Computed values

[HSE06] Ag2ZnI4 (space group I-4): computed least direct gap = 3.16 eV
[r²SCAN] ReRuP (space group Pnma), (210) surface plane: surface energy = 2.29 J/m2
[r²SCAN] Zr2TiIr3Bi3 (space group I-4m2): bulk modulus = 147 GPa
[r2SCAN+rVV10] BaCd2Zn2Se5 (space group P-4m2): volume = 26.3 Å³/atom
[hybrid HSE06, at 300 K with vibrations] TiVO3 (space group R-3): volume at 300 K with vibrations by HSE06 = 10.50 Å³ per atom
[r²SCAN] Ti4NbC3N2 (space group I4/mmm): spread of the superconducting gap over the Fermi surface in r2SCAN, with any correction for spin-orbit coupling = 68 %, London penetration depth without defects in r2SCAN, with any correction for spin-orbit coupling = 41 nm, coherence length without defects in r2SCAN, with any correction for spin-orbit coupling = 67 nm, product of λ and the phonons' mean square energy in r2SCAN, with any correction for spin-orbit coupling = 1335 meV², logarithmic mean energy of the phonons that couple = 34.8 meV
[Boltzmann equation in r2SCAN] Be2Si7S16 (space group I-42m), temperature: 300: mean lattice thermal conductivity at 300 K by the Boltzmann equation in r2SCAN = 4.18 W/(m K), mean width of the phonons, as a share of their frequency, in r2SCAN at 300 K = 1.2 %, share of the lattice thermal conductivity that is tunnelling between modes at 300 K by the Boltzmann equation in r2SCAN = 8.71 %
[r2SCAN+rVV10] Ca4(O2)F6 (space group Cmmm), (201) surface plane (remark: perhaps lowered by a distortion): surface energy = 0.60 J/m2
[r2SCAN+rVV10] Ba2AgP (space group Fm-3m), (111) surface: surface energy = 0.63 J/m2
[r2SCAN+rVV10] Cd5P2I4 (space group Cm), (111) surface plane: surface energy = 0.32 J/m2
[r2SCAN+rVV10] NaSc3S4 (space group P63mc): energy of formation = -2.08 eV/atom
[r²SCAN] TlFe2Te2 (space group Cmmm): density = 7.37 g/cm³, cohesive energy = 3.34 eV/atom
[PBEsol] Mg3B5C (space group P-6m2): net moment = 0.00 μB/atom
[r²SCAN] Cr2MoCN2 (space group P6_3/mmc): bulk modulus = 276 GPa
[r²SCAN] Sr6Mg23Bi (space group Fm-3m): energy of formation = -0.14 eV/atom
[r²SCAN] Fe7Ga5Al19 (space group Pm): electronic permittivity by r2SCAN = 31.62
[r²SCAN] ScZr2N3 (space group P-3m1), spin-orbit: if heavy: resistivity at 300 K of a square wire 8 nm wide in r2SCAN, with any correction for spin-orbit coupling = 25.5 μΩ cm
[r²SCAN] Cs2Rb8Cr11Te16 (space group P1): density = 4.39 g/cm³, energy above competing phases = 35 meV/atom, cohesive energy = 2.95 eV/atom
[r²SCAN] Sr6PbFe4O10Br4Cl2 (space group P-4m2), (001) surface plane: surface energy = 0.05 J/m2
[r2SCAN+rVV10] Na6LiSc14As7S14 (space group R3), (3-1-27) surface plane: surface energy = 0.70 J/m2
[r2SCAN+D4] Bi4As4O11S (space group P-1): volume = 16.1 Å³/atom
[HSE06] Ba3Lu4O9 (space group R3): computed band gap = 5.00 eV; vs experimental value: band gap = 5.64 eV (powder, diffuse reflectance)
[r2SCAN+rVV10] SiP4SeCl2 (space group P2_1/c), (10-2) surface plane: surface energy = 0.28 J/m2
[vdW-DF-cx] IrTe2 (space group C2/m): density = 10.40 g/cm³, energy above competing phases = -39 meV/atom, states at Fermi level = 0.17 per eV per atom; vs experimental value: IrTe2 (P-3m1): density = 10.3 g/cm³ (X-ray density)